Simulation summary

ordered Sn₀.₅Ge₀.₅ in F4̄3m, [111] axis strained uniaxially by -1%
functional: CHGNet 0.3.0 (machine-learned potential)
atomic volume: 30.4 Å³/atom

Heusler SnCuRh₂
functional: PET-OMat-S (machine-learned potential)
atomic volume: 15.0 Å³/atom
measured: volume 14.51 Å³/atom (diffraction)